crystal, symmetry, case, functional, remark, result, measured
Zr₂Al₅Ge, Cmmm, -, DFT (PBEsol), -, average formation energy E_f for a vacancy set 1.97 eV, -
Mg2ZnO3, P4/mmm, -, hybrid DFT (HSE06), -, theoretical bandgap energy 4.0 eV, -
(110) GaTiO₃F surface, P4/m, -, DFT (r2SCAN), perhaps lowered by a distortion, surface energy γ 0.6 J/m2, -
Mn2Sb, Cmcm, -, DFT (r2SCAN), -, maximum local moment m_max 4.02 μB; magnetization 0.01 T; absolute value of the spin polarization at EF 3 %; FM stabilisation energy against the most favourable competing order -76 meV per magnetic atom, "Mn2Sb (P4/nmm): ordered moment 2.1 μB (for Mn, site I, neutron diffraction), saturation magnetisation 0.29 T (293 K)"
Cs₃Ga₁₃As₁₀, R3̄, -, hybrid DFT (HSE06), -, theoretical smallest direct gap 1.07 eV, -
Ni₂RuW₃O₁₂, Cmm2, -, DFT (r2SCAN), -, atomic volume 11 Å^3/atom, -
(100) Ba₂₃HfN₈F₂₄ surface, Cm, -, DFT (r2SCAN), may be polar, surface energy γ 0.3 J/m2, -
Mg₂SnS₄, Fd3̄m, -, r2SCAN+rVV10, -, E_f -1.2 eV atom⁻¹, -
(0001) NaY₂Al₇C₇ surface, P6₃/mmc, -, DFT (r2SCAN), -, surface energy γ 0.7 J/m2, -
CsLi2TlTiO4, P-1, -, r2SCAN+rVV10, -, atomic volume 16 Å^3/atom, -
CuSc₁₂Ti₁₂N₂₀, Pm, without spin polarization, DFT (r2SCAN), -, mass per unit volume 4.74 g cm⁻³; cohesive energy 6.34 eV atom⁻¹; density of states at the Fermi energy 0.386 per eV per atom, -
wurtzstannite CZGS, -, -, hybrid DFT (HSE06), -, theoretical smallest direct gap 1.83 eV; theoretical band gap with SOC 1.83 eV; mass per unit volume 4.31 g cm⁻³; E_hull (compound itself excluded from the hull) -14 meV atom⁻¹, "smallest direct gap 2.38 eV (300 K, electrolyte electroreflectance), band gap 2.04 eV (orthorhombic), density 4.37 g/cm³ (orthorhombic, experimental density)"
FeRu₃Al₄, Im3̄m, -, "r2SCAN, from the Fermi surface", -, direction-averaged plasma frequency 4.39 eV, -
GeAs₂O₇, P2₁/c, -, r2SCAN+rVV10, -, atomic volume 13 Å^3/atom, -
WB2, R-3m, -, DFT (r2SCAN), -, E_f -0.3 eV atom⁻¹, -
Ba3SrGa2Sb2O12, P63mc, -, evGW0 from r2SCAN, -, minimum direct band gap (evGW0) 4.04 eV, -
LiAlP₂Se₆, P3̄1c, -, "the study of doping limits (r2SCAN+rVV10, against HSE06's band edges)", -, CBM energy minus n-type Fermi-level pinning energy 0.96 eV, -
SmN (samarium mononitride), Fm3̄m, without spin polarization, DFT (r2SCAN), -, E_f -1.7 eV atom⁻¹, "SmN (rock salt, Fm-3m): formation enthalpy -330 kJ/mol"
Li₃Zr₁₆Zn₂₉, R32, -, DFT (r2SCAN), -, E_f -0.3 eV atom⁻¹, -
Bi₃Al₃W₂Se₁₃, P312, -, HSE06+D3, -, E_f -0.6 eV atom⁻¹, -
CsGaTe2, C2/c, (010) surface, r2SCAN+rVV10, -, surface energy γ 0.2 J/m2, -
(111) Cd₃₀SnSe₁₆S₁₆ surface, Cm, -, r2SCAN+rVV10, -, surface energy γ 0.5 J/m2, -
Bi2SeCl, R-3m, -, r2SCAN+rVV10, -, atomic volume 31 Å^3/atom, -
(101̄) AgAuV₂Mo₂O₁₂ surface, P2/c, on: cation, r2SCAN+U, -, Ead of H₂O on a metal(loid) cation -0.91 eV; Ead of NH₃ on a metal(loid) cation -1.08 eV; cation-site adsorption energy of H₂O relative to that of NH₃ 0.17 eV, -